Simulation summary

| formula | space group | system | method | remark | result | measured |
|---|---|---|---|---|---|---|
| Zr2NiGe | P21/m | - | r2SCAN | - | ρ 7.270 g cm⁻³; average nearest-neighbor distance 2.562 Å; length of lattice vector a 5.407 Å; cell length b 3.738 Å; lattice parameter c 7.587 Å; lattice angle β of the conventional cell 110.8 degrees | - |
| KGaSn | #194 | - | PBEsol | doubtful: the smearing may have much effect on the result | softest optical mode frequency at q = 0 (negative if unstable) 23.71 cm-1 | - |
| PbHgSnS3 | P3m1 | - | PET-OMat-S (machine-learned potential) | - | mean atomic volume 24.6 Å3/atom | - |
| TiZnGa2 | #12 | - | PBEsol+DMFT | - | largest long-lived d-shell local moment in the paramagnetic state 0.119 μ_B; largest unscreened (instantaneous) d-shell local moment 1.662 μ_B; quasi-particle mass in units of the bare band mass 1.130 | - |
| CsKNa2Te2 | #99 | - | WC | - | computed E_gap 1.90 eV | - |
| Ca4SeTe3 | Cmmm | +1.5% uniaxial strain along [010] | MN15-L | - | computed E_gap 1.89 eV | - |
| ordered InP0.75Sb0.25 | #38 | biaxial ε_∥ = +0.75%, (100) plane | r2SCAN | without LO-TO splitting | highest-frequency Γ mode without LO–TO splitting 303 cm-1 | - |
| Cd6SSe2Te3 | #156 | - | PBEsol | - | elastic constant C44 11.93 GPa; Poisson's ratio (Hill) 0.364; isotropic aggregate V_P 3.381 km/s; v_t (polycrystal) 1.563 km/s; Debye temperature (elastic) 167.8 K | - |
| HfTa2VC2 | #6 | - | r2SCAN+SOC | - | formation energy from the elements -0.64 eV atom⁻¹ | - |
| LaMnFeGe2 | #119 | - | r2SCAN | - | magnetization M 1.30 μ_B/atom | - |
| Ga7As5Sb2 | I-4m2 | - | PET-OMat-S (machine-learned potential) | - | Voigt–Reuss–Hill shear modulus 34.49 GPa; Hill Young's modulus E_H 85.48 GPa; elastic constant C11 106.3 GPa; elastic constant C12 19.58 GPa; elastic constant C13 38.65 GPa; elastic constant C33 85.07 GPa | - |
| HfFeGa5 | #123 | uniaxial strain ∥ [100]: -1.2% | HSE06 | - | DOS near E_F (about ±0.2 eV) 0.257 states/eV per atom; strain energy per atom 1.414 meV per atom; axial stress under uniaxial loading (tensile positive) -2.448 GPa | - |
| HfSnPtSe3S3 | #1 | - | BEEF-vdW | doubtful | electron effective mass m* 0.97 mₑ | - |
| CsIF2 | #194 | - | PET-MAD-S 1.6 (machine-learned potential) | - | formation energy from the elements -2.10 eV atom⁻¹ | - |
| KLi2F3 | #139 | - | PET-MAD-S 1.6 (machine-learned potential) | - | softest optical mode frequency at q = 0 (negative if unstable) 106.5 cm-1 | - |
| SrMgPtGe2 | #119 | biaxial ε_∥ = +1.5%, (001) plane | PET-MAD-S 1.6 (machine-learned potential) | - | mean atomic volume 20.8 Å3/atom | - |
| L21 TiCu2Al | - | biaxial ε_∥ = -0.8%, (001) plane | PET-OMat-S (machine-learned potential) | - | mean atomic volume 13.6 Å3/atom | unstrained TiCu2Al (Fm-3m): volume = 13.66 Å³/atom (diffraction) |
| MgZnCdSeTe2 | C2 | - | PBEsol | - | electron effective mass m* 0.10 mₑ | - |
| Nb2Mo3 | R-3m | at 2 GPa | HSE06 | - | softest optical mode frequency at q = 0 (negative if unstable) 208.3 cm-1 | - |
| Li2CuPS4 | I-4 | - | PET-OMAD-S (machine-learned potential) | - | Voigt–Reuss–Hill shear modulus 18.02 GPa; Hill Young's modulus E_H 47.91 GPa; elastic constant C11 65.25 GPa; elastic constant C12 32.00 GPa; elastic constant C13 42.09 GPa; elastic constant C33 59.16 GPa | - |
| Rb2AgIrCl6 | #87 | - | PBEsol | doubtful | reciprocal of the direction-averaged inverse hole effective mass 2.369 mₑ | - |
| YRh2NiB | #123 | uniaxial strain ∥ [100]: +1% | HSE06 | - | softest optical mode frequency at q = 0 (negative if unstable) 104.2 cm-1 | - |
| AlSb (aluminum antimonide) | - | - | optB88-vdW | - | computed minimum direct band gap 1.354 eV | smallest direct gap = 2.22 eV |
| CaSn2As | #123 | constrained to the CaSn2Sb lattice | PBEsol | - | DOS near E_F (about ±0.2 eV) 0.557 states/eV per atom; average band velocity magnitude at E_F 6.757 10⁵ m/s | - |
| ordered Hg0.5Zn0.5Se | #160 | - | HSE06 | - | computed minimum direct band gap 0.574 eV | - |
| Co7Al | #225 | uniaxial strain ∥ [001]: +0.75% | PBEsol | without LO-TO splitting | highest-frequency Γ mode without LO–TO splitting 386 cm-1 | - |
| CaMgSe2 | #166 | - | PBEsol | - | Debye temperature (elastic) 347.3 K | - |
| Sr2CuPdCl8 | Fmmm | - | LDA | not the ground state | largest on-site spin moment 0.000 μ_B | - |
| chalcopyrite zinc germanium arsenide | #122 | +3.6% biaxial strain in (110), no Poisson relaxation | LC-ωPBE | - | computed minimum direct band gap 5.050 eV; strain energy per atom 35.03 meV per atom; average in-plane stress (σ_xx + σ_yy)/2 (tensile > 0) 6.735 GPa | unstrained ZnGeAs2 (I-42d): band gap = 1.15 eV |
| RbAgNa2SeS | Imm2 | - | r2SCAN | - | formation energy from the elements -0.84 eV atom⁻¹ | - |
| Li2MgGeTe4 | #82 | - | LDA | - | computed minimum direct band gap 1.259 eV | - |
| TaAu5 | #12 | - | rev-vdW-DF2 | doubtful: it includes the strain energy of another functional's geometry | formation energy from the elements 0.00 eV atom⁻¹ | - |